| Formula | Space group | Case | Method | Remark | Result | experimental value |
|---|---|---|---|---|---|---|
| matlockite-type CaHBr | - | biaxially strained by +1% in the (001) plane | SevenNet-l3i5+D3(BJ) (machine-learned potential) | without LO-TO splitting | highest Γ-point phonon frequency 1162 1/cm | - |
| Ge8 S1 Se4 Te3 | Pm, No. 6 | +4.5% uniaxial deformation along [010] | rVV10 | - | calculated E_g^dir 0.633 eV | - |
| S2 Se4 Sn3 | C2/m, No. 12 | - | LDA | doubtful: it includes the strain energy of another functional's geometry | E_f -0.38 eV per atom | - |
| Al1 Ga1 N3 Sc1 | P3m1, No. 156 | - | PET-OMAD-S (machine-learned potential) | - | E_f -1.17 eV per atom | - |
| Co1 Ni1 Pt4 Ru2 | R-3m, No. 166 | - | PBEsol | - | cell volume per atom 13.9 Å³/atom | - |
| ordered Hf0.5Ti0.5O2 | P-4m2, No. 115 | - | GLLB-SC | doubtful | m_e* 1.59 mₑ | - |
| β-Nb2N | - | biaxially strained by -1.2% in the (0001) plane | vdW-DF-cx | - | DOS within ~0.2 eV of E_F 0.375 states/eV per atom | - |
| Ga1 Ni1 Zn2 | P4/mmm, No. 123 | biaxially strained by +1.5% in the (001) plane | PBE | - | strain perpendicular to the (001) plane -2.387 % | - |
| C2 Ge2 Hf3 Pb1 | Cmm2, No. 35 | - | r²SCAN | - | E_f 0.09 eV per atom | - |
| Al2 As4 In3 Sb1 | Cm, No. 8 | - | r²SCAN | - | lowest zone-center optical phonon frequency (negative if imaginary) 48.97 1/cm | - |
| ordered PbSe0.875Te0.125 | C2/m, No. 12 | biaxially strained by +2% in the (100) plane | GFN1-xTB (tight binding) | - | cell volume per atom 26.7 Å³/atom | - |
| Ti8C5 | R-3m | - | PBE | - | E_f -0.79 eV per atom | - |
| Ni2 Sb1 Ti1 | P6_3/mmc, No. 194 | - | SevenNet-0 (machine-learned potential) | - | elastic constant C44 18.07 GPa; Poisson's ratio (Voigt–Reuss–Hill average) 0.444; aggregate compressional wave velocity V_P 4.573 km/s; transverse elastic wave velocity in the polycrystal 1.451 km/s; elastic Debye temperature θ_D 199.7 K | - |
| Cl6 Ge1 Zr1 | P-31m, No. 162 | - | PET-OMat-S (machine-learned potential) | doubtful: it includes the strain energy of another functional's geometry | E_f -1.59 eV per atom | - |
| In1 O7 Sc1 Si2 | C2, No. 5 | biaxially strained by +2% in the (001) plane | SevenNet-l3i5 (machine-learned potential) | - | strain energy 6.042 meV per atom; mean in-plane stress σ_∥ (positive = tensile) 3.926 GPa | - |
| Al1 Ga2 P3 | Imm2, No. 44 | - | PET-OMAD-S (machine-learned potential) | - | cell volume per atom 20.2 Å³/atom | - |
| ordered Mg0.2Zn0.8O | C2/m, No. 12 | +1.5% uniaxial deformation along [001] | rigid-ion Morse (force field) | - | strain energy 1.894 meV per atom; longitudinal stress in uniaxial tension (+) or compression (−) 4.460 GPa | - |
| Bi2Te3 | - | sheet, -1% biaxial strain in its plane | PET-OMat-S+D3(BJ) (machine-learned potential) | - | lowest zone-center optical phonon frequency (negative if imaginary) 34.82 1/cm | - |
| O6 Pb1 Sn1 Sr2 | P4/mmm, No. 123 | - | LDA | - | unit-cell parameter a 4.109 Å; c-axis length 8.229 Å; density ρ 7.138 g/cm³; nearest-neighbor distance averaged over all atoms 2.198 Å | - |
| B2 Co1 Fe1 | I-4m2, No. 119 | - | LDA | - | magnetization M 0.35 Bohr magnetons per atom | - |
| NbMoCo6 | P-6m2 | - | PBEsol | - | magnetization M 0.14 Bohr magnetons per atom | - |
| RuNbO4 | Cmmm | +6.75% shear strain between [100] and [001] | PBE | - | nearest-neighbor distance averaged over all atoms 2.008 Å; shortest Nb–neighbor distance in the first coordination shell 2.009 Å; maximum first-shell bond length around niobium 2.018 Å | - |
| Bi2OTe2 | P4/nmm | - | HSE06@PBE | - | calculated band-gap energy 0.72 eV | - |
| hcp Al | - | relaxed from hcp | LDA | - | elastic constant C13 59.11 GPa; elastic constant C33 121.7 GPa; elastic constant C44 13.08 GPa; ΔE relative to P63/mmc 18.92 meV per atom; Poisson's ratio (Voigt–Reuss–Hill average) 0.377; aggregate compressional wave velocity V_P 6.256 km/s | Al (Fm-3m): Poisson's ratio = 0.34 (bulk), longitudinal speed of sound = 6300 m/s (293 K) |
| Pb8 S1 Se4 Te3 | P3m1, No. 156 | - | PBE | - | reciprocal of the direction-averaged inverse hole effective mass 0.927 mₑ | - |
| GaP | R-3m | - | PBE+D3 | - | calculated E_g^dir 1.256 eV | GaP (zincblende, F-43m): smallest direct gap = 2.8 eV (0 K) |
| MgGeN2 | R-3m | - | PBE | - | unit-cell parameter a 2.992 Å; c-axis length 15.03 Å; density ρ 5.341 g/cm³; nearest-neighbor distance averaged over all atoms 2.098 Å | MgGeN2 (Pna21): density = 4.41 g/cm³ (X-ray density, X-ray powder diffraction) |
| K1 Nb1 O3 | Pm-3m, No. 221 | +1.2% uniaxial deformation along [111] | LDA | - | cell volume per atom 12.5 Å³/atom | unstrained K1 Nb1 O3 (P4mm): volume = 12.98 Å³/atom (diffraction) |
| Br1 Fe1 P1 Rb1 | Cc, No. 9 | +3% uniaxial deformation along [001] | PBE | doubtful | cell volume per atom 29.6 Å³/atom | - |
| Co2Fe2Ni | I4mm | - | PET-OMat-S (machine-learned potential) | - | cell volume per atom 11.2 Å³/atom | - |
| O8 Ti1 V3 | Pmm2, No. 25 | - | HSE06 | - | largest atomic spin magnetic moment 0.834 Bohr magnetons | - |
| 21R-SiC | R3m | +1.2% biaxial strain in the (0001) plane | PBE | - | reciprocal of the direction-averaged inverse hole effective mass 0.608 mₑ; strain energy 5.241 meV per atom; mean in-plane stress σ_∥ (positive = tensile) 6.595 GPa | unstrained SiC (alpha, wurtzite, P63mc): hole mass = 1 m_e (300 K) |